Simulation summary

## monoclinic Pt$_2$MnSe$_6$ [C2/m, No. 12]
DFT (r2SCAN) results
maximum local magnetic moment: 3.29 μ_B
magnetisation μ$_{0M}$: 0.00 T
energy gain of the FM state over the most stable alternative spin configuration: -1 meV per magnetic atom

## cubic Al$_2$Zr$_3$N [P4$_1$32, No. 213]
DFT (r2SCAN) results
remark: the magnetic order is undecided
maximum local magnetic moment: 0.07 μ_B
magnetisation μ$_{0M}$: 0.06 T
magnitude of the spin polarisation P at the Fermi energy: 30 %

## monoclinic nickel(II) metaborate [C2/c, No. 15]
DFT (r2SCAN) results
maximum local magnetic moment: 1.67 μ_B
magnetisation μ$_{0M}$: 0.00 T
energy gain of the FM state over the most stable alternative spin configuration: -11 meV per magnetic atom

## tetragonal RuV$_2$B$_2$ [P4/mbm, No. 127]
DFT (r2SCAN) results
remark: the magnetic order is undecided
maximum local magnetic moment: 0.25 μ_B
magnetisation μ$_{0M}$: 0.16 T
magnitude of the spin polarisation P at the Fermi energy: 4 %
energy gain of the FM state over the most stable alternative spin configuration: 1 meV per magnetic atom

## orthorhombic Ga$_3$Co$_2$Y [Cmcm, No. 63]
DFT (r2SCAN) results
maximum local magnetic moment: 0.88 μ_B
magnetisation μ$_{0M}$: 0.00 T
magnitude of the spin polarisation P at the Fermi energy: 0.00 %
energy gain of the FM state over the most stable alternative spin configuration: -15 meV per magnetic atom

## orthorhombic Al$_5$Co$_6$Mn [Cmmm, No. 65]
DFT (r2SCAN) results
maximum local magnetic moment: 3.20 μ_B
magnetisation μ$_{0M}$: 0.00 T
magnitude of the spin polarisation P at the Fermi energy: 0.00 %
energy gain of the FM state over the most stable alternative spin configuration: -10 meV per magnetic atom

## triclinic Ti$_4$Fe$_6$O$_{15}$ [P$\bar{1}$, No. 2]
r2SCAN+U results
maximum local magnetic moment: 3.89 μ_B
magnetisation μ$_{0M}$: 0.00 T
energy gain of the FM state over the most stable alternative spin configuration: -84 meV per magnetic atom

## orthorhombic Bi$_2$Al$_2$Ho$_5$ [Cmce, No. 64]
r2SCAN+rVV10 results
remark: 4f moments left out; the magnetic order is undecided
maximum local magnetic moment: 0.08 μ_B
magnetisation μ$_{0M}$: 0.03 T
magnitude of the spin polarisation P at the Fermi energy: 3 %
energy gain of the FM state over the most stable alternative spin configuration: 2 meV per magnetic atom

## PuGa3 [P63/mmc]
DFT (r2SCAN) results
maximum local magnetic moment: 5.00 μ_B
magnetisation μ$_{0M}$: 0.00 T
magnitude of the spin polarisation P at the Fermi energy: 0.00 %
energy gain of the FM state over the most stable alternative spin configuration: -63 meV per magnetic atom

## triclinic Ti$_5$CoSe$_{10}$ [P$\bar{1}$, No. 2]
DFT (r2SCAN) results
maximum local magnetic moment: 1.87 μ_B
magnetisation μ$_{0M}$: 0.00 T
magnitude of the spin polarisation P at the Fermi energy: 0.00 %
energy gain of the FM state over the most stable alternative spin configuration: -18 meV per magnetic atom

## MnSb2F12 [P-1]
r2SCAN+rVV10 results
remark: the magnetic order is undecided
maximum local magnetic moment: 4.25 μ_B
magnetisation μ$_{0M}$: 0.29 T
energy gain of the FM state over the most stable alternative spin configuration: -1 meV per magnetic atom

## orthorhombic CoY$_2$Se [Cmcm, No. 63]
DFT (r2SCAN) results
maximum local magnetic moment: 1.57 μ_B
magnetisation μ$_{0M}$: 0.00 T
magnitude of the spin polarisation P at the Fermi energy: 0.00 %
energy gain of the FM state over the most stable alternative spin configuration: -54 meV per magnetic atom

## orthorhombic Co$_3$La$_2$ [Cmce, No. 64]
DFT (r2SCAN) results
maximum local magnetic moment: 1.64 μ_B
magnetisation μ$_{0M}$: 0.00 T
magnitude of the spin polarisation P at the Fermi energy: 0.00 %
energy gain of the FM state over the most stable alternative spin configuration: -33 meV per magnetic atom
lab value: ordered moment 0.35 μB (powder, for Co, neutron diffraction)

## β-MnO2 [P42/mnm]
DFT-PBEsol results
maximum local magnetic moment: 2.14 μ_B
magnetisation μ$_{0M}$: 0.00 T
energy gain of the FM state over the most stable alternative spin configuration: -133 meV per magnetic atom
lab value: ordered moment 2.34 μB (for Mn)

## Mn2Ir4GaGe [R-3m]
DFT (r2SCAN) results
maximum local magnetic moment: 3.77 μ_B
magnetisation μ$_{0M}$: 0.95 T
magnitude of the spin polarisation P at the Fermi energy: 80 %
energy gain of the FM state over the most stable alternative spin configuration: 101 meV per magnetic atom

## LiMgPdSn-type CoFeVSi
DFT (r2SCAN) results
maximum local magnetic moment: 1.26 μ_B
magnetisation μ$_{0M}$: 0.52 T
magnitude of the spin polarisation P at the Fermi energy: 89 %
energy gain of the FM state over the most stable alternative spin configuration: 64 meV per magnetic atom
lab value: CoFeVSi (alloy, Fm-3m): saturation moment per atom 0.525 μB (film, 10 K, saturation magnetisation)

## cubic InTi$_3$N [Pm$\bar{3}$m, No. 221]
DFT (r2SCAN) results
maximum local magnetic moment: 0.38 μ_B
magnetisation μ$_{0M}$: 0.00 T
magnitude of the spin polarisation P at the Fermi energy: 0.00 %
energy gain of the FM state over the most stable alternative spin configuration: -8 meV per magnetic atom

## NiAs-type chromium monoantimonide [P6$_3$/mmc, No. 194]
DFT (r2SCAN) results
maximum local magnetic moment: 3.24 μ_B
magnetisation μ$_{0M}$: 0.00 T
magnitude of the spin polarisation P at the Fermi energy: 0.00 %
energy gain of the FM state over the most stable alternative spin configuration: -80 meV per magnetic atom
lab value: ordered moment 2.7 μB (for Cr, 298 K, neutron diffraction)

## tetragonal YBa$_2$O$_4$ [I4/mmm, No. 139]
DFT (r2SCAN) results
maximum local magnetic moment: 0.34 μ_B
magnetisation μ$_{0M}$: 0.09 T
magnitude of the spin polarisation P at the Fermi energy: 30 %
energy gain of the FM state over the most stable alternative spin configuration: 6 meV per magnetic atom

## monoclinic Mn$_{10}$LiO$_{20}$ [C2/c, No. 15]
r2SCAN+U results
maximum local magnetic moment: 3.39 μ_B
magnetisation μ$_{0M}$: 1.08 T
energy gain of the FM state over the most stable alternative spin configuration: 3 meV per magnetic atom

## cubic Cr$_2$MgSe$_4$ [Fd$\bar{3}$m, No. 227]
DFT (r2SCAN) results
maximum local magnetic moment: 2.95 μ_B
magnetisation μ$_{0M}$: 0.45 T
energy gain of the FM state over the most stable alternative spin configuration: 14 meV per magnetic atom

## hexagonal Ni$_3$Co$_3$Fe [P6$_3$/m, No. 176]
DFT (r2SCAN) results
maximum local magnetic moment: 2.98 μ_B
magnetisation μ$_{0M}$: 1.57 T
magnitude of the spin polarisation P at the Fermi energy: 53 %
energy gain of the FM state over the most stable alternative spin configuration: 97 meV per magnetic atom

## KLi2FeO3 [Cmcm]
DFT (r2SCAN) results
maximum local magnetic moment: 3.51 μ_B
magnetisation μ$_{0M}$: 0.00 T
energy gain of the FM state over the most stable alternative spin configuration: -224 meV per magnetic atom

## monoclinic CoMgO$_2$ [P2$_1$/m, No. 11]
r2SCAN+U results
maximum local magnetic moment: 2.61 μ_B
magnetisation μ$_{0M}$: 0.00 T
energy gain of the FM state over the most stable alternative spin configuration: -26 meV per magnetic atom

## orthorhombic FeTaB$_3$ [Cmcm, No. 63]
DFT (r2SCAN) results
maximum local magnetic moment: 1.70 μ_B
magnetisation μ$_{0M}$: 0.00 T
magnitude of the spin polarisation P at the Fermi energy: 0.00 %
energy gain of the FM state over the most stable alternative spin configuration: -61 meV per magnetic atom

## GdCrO3 [Pnma]
r2SCAN+U results
remark: the magnetic order is undecided
maximum local magnetic moment: 6.85 μ_B
magnetisation μ$_{0M}$: 0.00 T
energy gain of the FM state over the most stable alternative spin configuration: -25 meV per magnetic atom

## cubic Ni$_2$LiO$_4$ [P4$_3$32, No. 212]
r2SCAN+U results
maximum local magnetic moment: 1.67 μ_B
magnetisation μ$_{0M}$: 0.00 T
energy gain of the FM state over the most stable alternative spin configuration: -2 meV per magnetic atom

## hexagonal RuCo$_3$ [P$\bar{6}$m2, No. 187]
DFT (r2SCAN) results
maximum local magnetic moment: 1.94 μ_B
magnetisation μ$_{0M}$: 0.00 T
magnitude of the spin polarisation P at the Fermi energy: 0.00 %
energy gain of the FM state over the most stable alternative spin configuration: -24 meV per magnetic atom